Calculated properties

Crystal & Space group & System & measured & Functional & Remark & Result \\
\hline
In1 O3 Sc1 & Pnma & electron transport & - & r2SCAN + spin-orbit coupling & - & thermoelectric power (TEP) at 900 K with doping of 1e+18 per cubic centimetre -533 uV/K; thermoelectric power (TEP) at 900 K with doping of 1e+19 per cubic centimetre -336 uV/K; thermoelectric power (TEP) at 900 K with doping of 1e+20 per cubic centimetre -155 uV/K \\
layered LiRhO$_2$ & - & electron transport & - & r2SCAN + spin-orbit coupling & - & thermoelectric power (TEP) at 900 K with doping of 1e+18 per cubic centimetre -817 uV/K; thermoelectric power (TEP) at 900 K with doping of 1e+19 per cubic centimetre -619 uV/K; thermoelectric power (TEP) at 900 K with doping of 1e+20 per cubic centimetre -421 uV/K; thermoelectric power (TEP) at 900 K with doping of 1e+21 per cubic centimetre -229 uV/K \\
U$_2$SiO$_8$·2H$_2$O & Fddd & electron transport & - & HSE06 + spin-orbit coupling & The electrons are so heavy that they may hop rather than move in bands, which the calculation assumes & thermoelectric power (TEP) at 300 K with doping of 1e+18 per cubic centimetre -770 uV/K; thermoelectric power (TEP) at 300 K with doping of 1e+19 per cubic centimetre -572 uV/K; thermoelectric power (TEP) at 300 K with doping of 1e+20 per cubic centimetre -374 uV/K; thermoelectric power (TEP) at 300 K with doping of 1e+21 per cubic centimetre -178 uV/K \\
Hg1 Se4 Zn3 & Pmn2$_1$ & - & - & DFT (r2SCAN) & signs depend on the cell's orientation & frequency-doubling coefficient d$_{33}$ 45.0 pm/V; frequency-doubling coefficient d$_{31}$ -20.3 pm/V; frequency-doubling coefficient d$_{32}$ -18.0 pm/V \\
Al1 Ga3 Pd4 Sr2 & P$\bar{4}$m2 & - & - & DFT (r2SCAN) & - & electron–phonon mass-enhancement parameter λ 0.58; percentage of the electron-phonon coupling constant λ from the three lowest branches 48 %; critical temperature for superconductivity 1.0 K; T$_c$ (anisotropic) 1.1 K; T$_c$^McMillan 1.3 K; Allen–Dynes T$_c$ 1.3 K \\
Eu1 H3 Li1 & Pm$\bar{3}$m & - & volume 10.87 Å³/atom (diffraction) & DFT (r2SCAN) & - & volume per atom 10.3 A^3/atom \\
scheelite-type strontium molybdate(VI) & I4$_1$/a & - & - & DFT (r2SCAN) & - & strongest infrared line wavenumber 811 cm-1; integrated intensity of the strongest infrared absorption band 2078 km/mol; ΣI_IR 3922 km/mol; highest LO frequency of the IR-active modes 917 cm-1 \\
Al1 In3 N4 & Cm & electron transport & - & HSE06 + spin-orbit coupling & - & thermoelectric power (TEP) at 600 K with doping of 1e+18 per cubic centimetre -338 uV/K; thermoelectric power (TEP) at 600 K with doping of 1e+19 per cubic centimetre -158 uV/K; thermoelectric power (TEP) at 600 K with doping of 1e+20 per cubic centimetre -49 uV/K \\
pyrochlore Ca$_2$Ir$_2$O$_7$ & - & - & - & DFT (r2SCAN) & - & E$_{coh}$ (SOC) 5.17 eV/atom \\
La2SnO5 & Pbam & - & - & hybrid DFT (HSE06) & - & high-frequency relative permittivity 4.48; index of refraction 2.12; birefringence δ 0.124; R (below E$_g$) 0.128; electronic polarizability 14.0 Å³ per formula unit \\
Ag1 Bi2 Cl1 Se3 & P2$_1$/m & - & - & HSE06 + spin-orbit coupling & - & intrinsic conductivity normalised by the relaxation time τ at 600 K 0.0035 ×10¹⁸ per Ω m s; intrinsic conductivity normalised by the relaxation time τ at 900 K 0.093 ×10¹⁸ per Ω m s \\
Cs2 H6 Pt1 & Fm$\bar{3}$m & electron transport & - & r2SCAN + spin-orbit coupling & - & thermoelectric power (TEP) at 900 K with doping of 1e+18 per cubic centimetre -733 uV/K; thermoelectric power (TEP) at 900 K with doping of 1e+19 per cubic centimetre -534 uV/K; thermoelectric power (TEP) at 900 K with doping of 1e+20 per cubic centimetre -337 uV/K; thermoelectric power (TEP) at 900 K with doping of 1e+21 per cubic centimetre -146 uV/K \\
Co2 Mg3 O7 & Cmc2$_1$ & - & - & r2SCAN+U and HSE06 & - & piezoelectric stress coefficient e$_{33}$ maximized over crystal orientation 0.58 C/m2; longitudinal d$_{max}$ 2.5 pC/N; maximum shear piezoelectric charge constant 2.9 pC/N; magnitude of d$_h$ 0.1 pC/N; max. longitudinal piezo voltage constant g 17.4 mV m/N; largest squared thickness coupling factor 0.7 % \\
Ba2MoO3F4 & Cc & electrons & - & r2SCAN + spin-orbit coupling & - & thermoelectric power (TEP) at 300 K with doping of 1e+18 per cubic centimetre -700 uV/K; thermoelectric power (TEP) at 300 K with doping of 1e+19 per cubic centimetre -502 uV/K; thermoelectric power (TEP) at 300 K with doping of 1e+20 per cubic centimetre -304 uV/K; thermoelectric power (TEP) at 300 K with doping of 1e+21 per cubic centimetre -109 uV/K \\
YMn8Fe4 & Cm & - & - & DFT (r2SCAN) & - & root-mean-square displacement of Y along one axis at 298 K 0.078 Å; root-mean-square displacement of Mn along one axis at 298 K 0.078 Å; root-mean-square displacement of Fe along one axis at 298 K 0.072 Å \\
Mg1 N1 Sc3 & Pm$\bar{3}$m & - & - & DFT (r2SCAN) & - & scattering efficiency of the strongest Raman-active phonon 0 ×10⁻⁹ per cm per sr; differential Raman cross section per unit volume summed over all lines 0 ×10⁻⁹ per cm per sr \\
ZrS$_3$ (zirconium trisulphide) & P2$_1$/m & - & - & r2SCAN + spin-orbit coupling & - & number density of carriers of each sign without doping at 900 K 3.4e+16 cm⁻³ \\
wurtzite-derived beryllium silicon nitride & - & - & - & DFT (r2SCAN) & signs depend on the cell's orientation & ionic contribution to the electro-optic coefficient r$_{33}$ 1.08 pm/V; ionic contribution to the electro-optic coefficient r$_{13}$ -0.57 pm/V; ionic contribution to the electro-optic coefficient r$_{23}$ -0.54 pm/V; ionic contribution to the electro-optic coefficient r$_{51}$ -0.37 pm/V; ionic contribution to the electro-optic coefficient r$_{42}$ -0.35 pm/V \\
Mg2 Nb1 O6 Sc1 & R3 & - & - & hybrid DFT (HSE06) & - & high-frequency relative permittivity 3.95; index of refraction 1.99; birefringence δ 0.040; R (below E$_g$) 0.109; electronic polarizability 13.0 Å³ per formula unit \\
Al2 Ba1 Te4 & Cccm & - & - & r2SCAN + spin-orbit coupling & - & undoped electrical conductivity over relaxation time along the a axis at 900 K 0.00012 ×10¹⁸ per Ω m s; intrinsic σ/τ along b at 900 K 9.5e-05 ×10¹⁸ per Ω m s; relaxation-time-normalized electrical conductivity of the undoped crystal parallel to the c axis at 900 K 9.6e-05 ×10¹⁸ per Ω m s \\
Br1 Cl1 H1 Sc1 & P6$_3$mc & temperature: 300 K & - & r2SCAN+rVV10 & - & intragranular κ$_{lat}$ along the a axis (grain size 100 nm) 9.8 W/(m·K); intragranular κ$_{lat}$ along the b axis (grain size 100 nm) 9.8 W/(m·K); c-axis κ$_{ph}$ within one 100 nm crystallite 0.75 W/(m·K) \\
changchengite (BiIrS) & - & electron transport & - & HSE06 + spin-orbit coupling & - & thermoelectric power (TEP) at 600 K with doping of 1e+18 per cubic centimetre -693 uV/K; thermoelectric power (TEP) at 600 K with doping of 1e+19 per cubic centimetre -496 uV/K; thermoelectric power (TEP) at 600 K with doping of 1e+20 per cubic centimetre -306 uV/K; thermoelectric power (TEP) at 600 K with doping of 1e+21 per cubic centimetre -149 uV/K \\
Br6 In1 Y1 & C2 & - & - & r2SCAN+rVV10 & - & c$_V$(298 K) 0.283 J/g·K \\
Bi1 Fe1 O6 Sb1 & P$\bar{3}$ & temperature: 600 K & - & r2SCAN+U & - & frequency at 50% cumulative lattice thermal conductivity 50 cm-1; frequency at 90% cumulative lattice thermal conductivity 195 cm-1 \\